Simulation summary

PBEsol run on V2ZnN (P63/mmc, hexagonal) finished: resistivity ρ at 300 K = 28.7 μΩ cm
HSE06 run on KGeO6I (P312), +2.4% uniaxial strain along [1-100] finished: average volume per atom = 14.9 Å³/atom
PBEsol run on LaTlSSe (P-6m2, hexagonal) finished: Debye temperature from elastic constants = 187.9 K
MS-B86bl run on HfCo2Ag (P4/mmm, tetragonal) finished: magnetic moment per atom = 0.22 μB per atom
HSE12 run on In3Al4P4As3 (R3m, rhombohedral) finished: calculated E_g (direct) = 1.788 eV, reciprocal of the direction-averaged inverse hole effective mass = 0.273 m₀
HSE06 run on Co2N (Pnnm, orthorhombic), +3.6% shear strain between [010] and [100] finished: density of states within about 0.2 eV of the Fermi energy = 0.415 states/eV per atom, strain-induced change in total energy = 5.749 meV atom⁻¹, shearing stress (τ) = 5.915 GPa
HISS run on WCo5 (P-62m, hexagonal) (remark: doubtful: the cell isn't fully relaxed) finished: magnetic moment per atom = 1.50 μB per atom
PET-OMat-S (machine-learned potential) run on fluorite-type CrO2 finished: average volume per atom = 9.1 Å³/atom [lab value: CrO2 (P42/mnm): volume = 9.50 Å³/atom (diffraction)]
PBEsol run on MgTiAu4 (Cmmm, orthorhombic) finished: Debye temperature from elastic constants = 235.5 K
LDA run on CaMg2Ga4 (I4/mmm) finished: calculated bandgap energy = 0.00 eV
r2SCAN run on α-cristobalite SiO2, +3% uniaxial strain along [001] finished: softest optical mode frequency at q = 0 (negative if unstable) = 25.92 cm⁻¹
HSE06 run on BaLa2Zn2 (Cmmm), on the lattice of BaCa2Zn2 finished: calculated bandgap energy = 0.00 eV
rVV10 run on MnNiPdSe6 (P312) (remark: not the ground state) finished: density of states within about 0.2 eV of the Fermi energy = 0.416 states/eV per atom, spin polarization near the Fermi level = 0.05 %, max. atomic spin moment m_s = 2.829 μ_B
r2SCAN run on Ba4PtP (P2/m, monoclinic), +1% biaxial strain in the (010) plane, other dimensions held finished: density of states within about 0.2 eV of the Fermi energy = 0.630 states/eV per atom
PET-MAD-S 1.6 (machine-learned potential) run on Ba2Li3Ge (R-3m, rhombohedral), on the lattice of Ba2Mg3Ge (remark: without LO-TO splitting) finished: highest phonon wavenumber at q = 0 (without LO–TO splitting) = 298 cm⁻¹
PBEsol run on ordered Cd0.2Zn0.8Te (R3m, rhombohedral) finished: Debye temperature from elastic constants = 207.7 K
PBEsol run on ScInBiO2 (I4mm, tetragonal), -1.2% biaxial strain in the (001) plane finished: softest optical mode frequency at q = 0 (negative if unstable) = 14.44 cm⁻¹
HSE06 run on AgMn2InTe4 (I-42m, tetragonal), -1.5% biaxial strain in the (001) plane finished: calculated bandgap energy = 2.07 eV
HSE06 run on AgHg2AlS4 (I-42m) finished: softest optical mode frequency at q = 0 (negative if unstable) = 30.13 cm⁻¹
r2SCAN run on LaLuO3 (Pnma), +2% biaxial strain in the (001) plane finished: softest optical mode frequency at q = 0 (negative if unstable) = 77.53 cm⁻¹, direction-averaged optical dielectric constant = 4.335, directionally averaged long-wavelength refractive index = 2.082
HSE06 run on Nb2W3C2N3 (P3m1, trigonal) finished: density of states within about 0.2 eV of the Fermi energy = 0.156 states/eV per atom
HSE06 run on Ag4SrSb2 (R-3m, rhombohedral) finished: average volume per atom = 23.8 Å³/atom [lab value: volume = 23.19 Å³/atom (295 K, diffraction)]
DD-RSH-CAM run on YScInN3 (P3m1, trigonal), -1% biaxial strain in the (0001) plane finished: calculated bandgap energy = 2.24 eV
LDA run on Sb3GaN4 (P3m1, trigonal) finished: formation energy from the elements = 0.30 eV/atom